Calculations on YNb (No. 221) with GGA-PBEsol yield an electronic density of states near the Fermi level (within about 0.2 eV) of 1.813 states/eV per atom, a mean Fermi speed of 3.850 10⁵ m/s and a ΔE relative to Cm of 281.5 meV atom⁻¹.
With PET-OMat-S (machine-learned potential), we obtain for Mg4MoN4 (P-43m) a G$_{Hill}$ of 78.32 GPa, an isotropic Young's modulus in the Voigt–Reuss–Hill (VRH) scheme of 195.5 GPa, an elastic tensor component C$_{11}$ of 243.5 GPa, an elastic tensor component C$_{12}$ of 72.39 GPa, an elastic tensor component C$_{44}$ of 73.83 GPa and a VRH Poisson's ratio of 0.248.
With r²SCAN, we obtain for Ti$_{2}$C (No. 227) ((110) biaxial strain, ε = +1.6%) a computed band gap of 0.00 eV.
With r2SCAN+rVV10, we obtain for Ti2V2Si3Pd (Pmmm) (on the lattice of Ti2V2Si3Ge) an electronic density of states near the Fermi level (within about 0.2 eV) of 0.630 states/eV per atom.
With GGA-PBE, we obtain for LuBiAl$_{2}$O$_{6}$ (No. 123) (at a pressure of 5 GPa) a volume change of -2.379 %.
With GGA-PBEsol, we obtain for VTiO$_{3}$ (No. 221) (at a pressure of 4 GPa) a unit-cell parameter a of 3.769 angstrom, a density of 4.553 g cm⁻³, an avg. NN distance r$_{NN}$ of 2.041 angstrom and a mean bond length between the V site and its 12 nearest neighbours of 2.665 angstrom.
With r²SCAN, we obtain for alpha-Y (under uniaxial strain of -1.5% in the [11-20] direction) a mean atomic volume of 33.3 Å³/atom. Experiment gives unstrained Y (P63/mmc) a volume of 33.18 Å³/atom (diffraction).
With GGA-PBE, we obtain for Si$_{2}$N$_{2}$O (No. 36) (under uniaxial strain of +2% in the [100] direction) a longest Si–X distance (X = first-shell neighbor) of 1.745 angstrom and a mean lateral strain ε$_{lat}$ of -0.466 %.
Calculations on GaAl$_{11}$ (No. 38) with GGA-PBEsol yield an electronic density of states near the Fermi level (within about 0.4 eV) of 0.386 states/eV per atom.
With GGA-PBE, we obtain for B$_{2}$AlN$_{3}$ (No. 146) a low-frequency dielectric constant of 9.3.
Calculations on Li$_{2}$CuAs (No. 225) with r2SCAN+D3(BJ) yield a mean atomic volume of 12.9 Å³/atom.
With PET-OMAD-S (machine-learned potential), we obtain for AuAlTe$_{2}$ (No. 166) a lowest Γ-point phonon frequency excluding acoustic modes (imaginary reported as negative) of 51.10 cm-1.
Calculations on ZrPtAl$_{2}$ (No. 51) with GGA-PBEsol yield a heat of formation of -0.76 eV atom⁻¹.
With PBE+D3, we obtain for HgSnCO (R3m) a mean atomic volume of 17.1 Å³/atom.
With GGA-PBE, we obtain for HfZrN2 (P-6m2) an electronic density of states near the Fermi level (within about 0.4 eV) of 0.262 states/eV per atom.
Calculations on NbSiC$_{2}$ (No. 156) with r²SCAN (remark: doubtful: it includes the strain energy of another functional's geometry) yield a heat of formation of -0.08 eV atom⁻¹.